MACE-MPA-0 (machine-learned potential) predicts that Ge₂Bi₂Se₅ (Cm) (remark: without LO-TO splitting) has a highest Γ-point phonon frequency of 180 cm^-1.
DFT-PBEsol predicts that CsPuCO5 (P63/mmc) (remark: without LO-TO splitting) has a highest Γ-point phonon frequency of 1470 cm^-1.
DFT-PBEsol predicts that HgPb₃Te₄ (P4/mmm) (remark: without LO-TO splitting) has a highest Γ-point phonon frequency of 113 cm^-1.
DFT-PBEsol predicts that Zr₂TaC (Cmmm) (remark: without LO-TO splitting) has a highest Γ-point phonon frequency of 698 cm^-1.
PET-OMat-S (machine-learned potential) gives Sn₂PtNiSr (P4/nmm) (remark: without LO-TO splitting) a highest Γ-point phonon frequency of 202 cm^-1.
MACE-MPA-0 (machine-learned potential) gives Mg₂Cd₅Te₇ (R3m) (remark: without LO-TO splitting) a highest Γ-point phonon frequency of 240 cm^-1.
MACE-MPA-0 (machine-learned potential) gives cubic Sn₃Y (remark: without LO-TO splitting) a highest Γ-point phonon frequency of 132 cm^-1.
r2SCAN+D3(BJ) gives SnSSe (P63mc) (+2% biaxial strain in the (0001) plane) (remark: without LO-TO splitting) a highest Γ-point phonon frequency of 317 cm^-1.
PET-OMat-S (machine-learned potential) gives Al₆Pd₂CaSr (Amm2) (remark: without LO-TO splitting) a highest Γ-point phonon frequency of 314 cm^-1.
DFT-HSE06 gives CuZrMg (P4/nmm) (remark: without LO-TO splitting) a highest Γ-point phonon frequency of 246 cm^-1.
PET-OMAD-S (machine-learned potential) gives Zn₂Pb₃S₂Te₃ (Cm) (remark: without LO-TO splitting) a highest Γ-point phonon frequency of 317 cm^-1.
MACE-MPA-0 (machine-learned potential) predicts that CuNpAsO (P4/nmm) (remark: without LO-TO splitting) has a highest Γ-point phonon frequency of 386 cm^-1.
DFT-r2SCAN predicts that SrRh2Se6 (P-31m) (remark: without LO-TO splitting) has a highest Γ-point phonon frequency of 207 cm^-1.
MACE-MPA-0 (machine-learned potential) predicts that Ti4Mg3 (I4/mmm) (remark: without LO-TO splitting) has a highest Γ-point phonon frequency of 256 cm^-1.
DFT-HSE06 gives Ag₃PtSc₄ (P4/mmm) (remark: without LO-TO splitting) a highest Γ-point phonon frequency of 257 cm^-1.
DFT-HSE06 gives Al₄NiPtRu₂ (P4mm) (remark: without LO-TO splitting) a highest Γ-point phonon frequency of 407 cm^-1.
rVV10 gives MnC₁₈N₅H₁₆O₄ (P-1) (+4.5% uniaxial strain parallel to [001]) (remark: without LO-TO splitting) a highest Γ-point phonon frequency of 3115 cm^-1.
DFT-PBEsol predicts that Ru₇Si₂O₁₂ (C2/c) (remark: without LO-TO splitting) has a highest Γ-point phonon frequency of 897 cm^-1.
DFT-PBEsol gives NaC₉H₇O₇ (P-1) (uniaxial strain ∥ [001]: -1.5%, transverse dimensions constant) (remark: doubtful: the cell isn't fully relaxed; without LO-TO splitting) a highest Γ-point phonon frequency of 3353 cm^-1.
HSE06+D3(BJ) predicts that C₂H₄O₂SSe (Pc) (at 4.5 gigapascals) (remark: without LO-TO splitting) has a highest Γ-point phonon frequency of 3269 cm^-1.
PBEsol+D3(BJ) gives CClN (Pmmn) (at 3 gigapascals) (remark: without LO-TO splitting) a highest Γ-point phonon frequency of 2225 cm^-1. Experimentally, CClN (Pmmn) at ambient pressure has a highest zone-centre phonon of 2210 cm⁻¹ (polycrystal, 78 K, Raman).
PET-MAD-S 1.6 (machine-learned potential) gives Ag3Cu5 (Cm) (remark: without LO-TO splitting) a highest Γ-point phonon frequency of 235 cm^-1.
DFT (LDA) predicts that Bi₂Ti₃ZrP₂ (P3m1) (remark: without LO-TO splitting) has a highest Γ-point phonon frequency of 420 cm^-1.
DFT-HSE06 predicts that GaHfMg₂ (P4/mmm) (remark: without LO-TO splitting) has a highest Γ-point phonon frequency of 316 cm^-1.
PET-OMat-S (machine-learned potential) gives PtPd₇Mo (Imm2) (remark: without LO-TO splitting) a highest Γ-point phonon frequency of 206 cm^-1.
MACE-MPA-0+D3(BJ) (machine-learned potential) gives Bi₂CuAgO₂S₂ (P-4m2) (remark: without LO-TO splitting) a highest Γ-point phonon frequency of 416 cm^-1.
PET-OMat-S (machine-learned potential) gives Ni₂IrPdGe₂ (P-6m2) (remark: without LO-TO splitting) a highest Γ-point phonon frequency of 248 cm^-1.
PET-OMAD-S (machine-learned potential) gives AlInSb₂ (R3m) ((0001) plane strained biaxially by -2%) (remark: without LO-TO splitting) a highest Γ-point phonon frequency of 309 cm^-1.
rVV10 gives Sn3ZrSSe7 (Cm) (remark: without LO-TO splitting) a highest Γ-point phonon frequency of 309 cm^-1.
SevenNet-0 (machine-learned potential) gives Ru₈Ta (I4/mmm) (remark: without LO-TO splitting) a highest Γ-point phonon frequency of 231 cm^-1.
DFT-PBEsol gives BaGe₅ (P6/mmm) (remark: without LO-TO splitting) a highest Γ-point phonon frequency of 211 cm^-1.
DFT-PBEsol gives YMgNO (Pca2₁) (remark: without LO-TO splitting) a highest Γ-point phonon frequency of 610 cm^-1.